| Compound | Symmetry | System | Functional | Remark | Result | experiment |
|---|---|---|---|---|---|---|
| Sn₃Ge₅S₄Se₄ | No. 6 | two-dimensional structure, 1 layer thick | LDA | - | theoretical minimum direct energy gap 1.198 eV | - |
| NiZnSn₂ | No. 164 | - | PBEsol | - | N(E) within ~0.2 eV of E_F 0.385 states/eV per atom; Fermi velocity averaged over the Fermi surface 8.938 10⁵ m/s; Hill shear modulus 39.74 GPa; isotropic Young's modulus in the Voigt–Reuss–Hill (VRH) scheme 103.5 GPa; C11 137.1 GPa; C12 71.36 GPa | - |
| Sb₄S₃Te₃ | No. 8 | - | HSE06@PBE | - | theoretical minimum direct energy gap 0.542 eV | - |
| GeSb2Se2Te2 | R3m | - | HSE06 | - | theoretical largest gap near E_F 0.701 eV; theoretical HOMO-LUMO gap 0.701 eV | - |
| CdHfO₃(001) surface | No. 12 | 21.2 Å thick film | LDA | doubtful: it includes the strain energy of another functional's geometry | γ_surf 1.15 J m-2 | - |
| SrMgSe₂(110) surface | No. 123 | 14.8 Å thick film | revTPSS | - | valence band maximum below the vacuum level 4.45 eV | - |
| L11 PtCo | No. 166 | - | PBEsol | - | N(E) within ~0.2 eV of E_F 1.097 states/eV per atom; Fermi velocity averaged over the Fermi surface 3.816 10⁵ m/s; spin polarization ratio near the Fermi energy -65.79 %; maximum atom-resolved spin moment 1.944 μB | PtCo (P4/mmm): ordered moment 1.7 μB (for Co, on a powder) |
| Nb₄CN₂ | No. 119 | point defect V_{N}⁰ (site 1 of 2), 35-atom cell, μ_i = μ_i(pure element) | PBEsol | - | energy of formation 2.44 eV | - |
| Al₆As₂PSb₃ | No. 8 | - | HSE06 | doubtful: it includes the strain energy of another functional's geometry | mixing enthalpy with respect to R3m Al₂AsSb and R3m Al₂PSb -0.653 meV/atom | - |
| zinc-blende HgSe | F-43m | neutral Hg-on-Se antisite, 32-atom cell, Hg-rich | r2SCAN+rVV10 | doubtful: it includes the strain energy of another functional's geometry | energy of formation 1.85 eV | - |
| 2H-SnS₂ | - | - | HSE06@PBE | - | theoretical largest gap near E_F 2.150 eV; theoretical HOMO-LUMO gap 2.150 eV | band gap 2.21 eV (CdI2 type, single crystal, 300 K, indirect, allowed transitions, optical absorption) |
| rocksalt SnSb(001) surface | No. 225 | 9.1 Å thick film | PBEsol | - | γ_surf 0.40 J m-2 | - |
| Rb₂Pd₃Se₄(010) surface | No. 70 | 8.3 Å thick film | PBE | doubtful: it includes the strain energy of another functional's geometry | γ_surf 0.71 J m-2 | - |
| MgNiO₂(112̄0) surface | No. 166 | 6.0 Å thick film | PBE | - | maximum atom-resolved spin moment 1.425 μB | - |
| MgZn₄O₅ | No. 8 | point defect Hᵢ⁰, 30 atoms per supercell | PBE | - | theoretical largest gap near E_F 1.248 eV; theoretical HOMO-LUMO gap 0.000 eV | Zn0.8Mg0.2O (alloy, wurtzite, P63mc): optical gap 3.75 eV (film, 300 K, nominal composition, Mg fraction 0.1725 by EDX, Tauc plot of absorption) |
| Au(001) surface | No. 139 | 8.6 Å thick film | PBE | doubtful | N(E) within ~0.2 eV of E_F 0.316 states/eV per atom | - |
| R8 Ge | - | point defect Geᵢ⁰, 32 atoms per supercell | PBE | - | N(E) within ~0.4 eV of E_F 0.253 states/eV per atom | - |
| ilmenite-type MnNiO₃ | No. 148 | point defect V_{Mn}⁰, 40 atoms per supercell | HSEsol | - | theoretical HOMO-LUMO gap 1.334 eV; total magnetic moment per cell 7 μB; maximum atom-resolved spin moment 2.592 μB | - |
| Na₂BrF | No. 123 | - | r2SCAN | - | V/N 20.5 Å³ per atom | - |
| BiSb₃Te₆ | No. 6 | two-dimensional structure, 2 monolayers | HSE06 | - | theoretical band gap 0.66 eV | bulk BiSb3Te6 (alloy, R-3m): band gap 0.17 eV (FTIR absorption edge) |
| BiSbTe₃ | No. 26 | point defect V_{Bi}⁰ (site 2 of 2), 40-atom cell, μ_i = μ_i(pure element) | PET-OMat-S+D3(BJ) (machine-learned potential) | - | energy of formation 1.67 eV | - |
| Fe₂TaVO₈ | No. 38 | - | PBE | - | formation energy per atom -1.92 eV atom⁻¹ | - |
| PbSnSe2Te | R3m | Br substituting for Te, 1 in 7 | rVV10 | - | cell length a 4.222 Å; unit-cell edge length c 29.46 Å; average nearest-neighbor distance at the 3-coordinate dopant site 3.234 Å; atomic volume change ΔΩ/Ω_0 0.048 % | - |
| YNiO₃ | No. 62 | - | RPBE | - | maximum atom-resolved spin moment 0.764 μB | YNiO3 (phase not stated): ordered moment 1.4 μB (for Ni, Ni2+ site, expanded octahedra, neutron diffraction) |
| MgZnO₂ | No. 156 | point defect V_{Mg}⁰, in-plane strain: +2% biaxial, plane: (0001), cell size: 36 atoms, μ_i = μ_i(pure element) | PBEsol | - | energy of formation 8.45 eV | - |
| Cd₂MgZnTe₄ | No. 82 | - | revPBE+D3(BJ) | - | directionally averaged hole effective mass (harmonic mean) 0.238 mₑ; mixing enthalpy with respect to I4̄2d CdZnTe₂ and I4̄2d CdMgTe₂ 4.153 meV/atom | - |
| testibiopalladite (PdSbTe) | - | (001) surface, 10.0 Å thick film | r2SCAN | doubtful: it includes the strain energy of another functional's geometry | γ_surf 0.43 J m-2 | - |
| orthorhombic PtSi | No. 62 | - | PBEsol | - | cell length a 5.585 Å; b-axis lattice constant 3.608 Å; unit-cell edge length c 5.913 Å | a = 5.93 Å (oP8, on the paper's own axes) |
| Li₂AgCl₃(010) surface | No. 71 | 13.1 Å thick film | revPBE | - | valence band maximum below the vacuum level 5.48 eV | - |
| BiSb3SeSTe4 | Cm | - | SevenNet-l3i5+D3(BJ) (machine-learned potential) | - | Hill shear modulus 16.26 GPa; isotropic Young's modulus in the Voigt–Reuss–Hill (VRH) scheme 42.50 GPa; frequency of the highest optical mode at Γ in the computed cell 177.1 cm⁻¹; mixing enthalpy with respect to P1 BiSb₃Se₂Te₄ and P1 BiSb₃S₂Te₄ 3.691 meV/atom | - |
| AlGa₂B₃N₆(010) surface | No. 8 | 8.6 Å thick film | SCAN | doubtful: it includes the strain energy of another functional's geometry | γ_surf 0.10 J m-2 | - |
| cubic Na₃Bi(110) surface | - | 5.4 Å thick film | PBEsol | - | valence band maximum below the vacuum level 2.98 eV | - |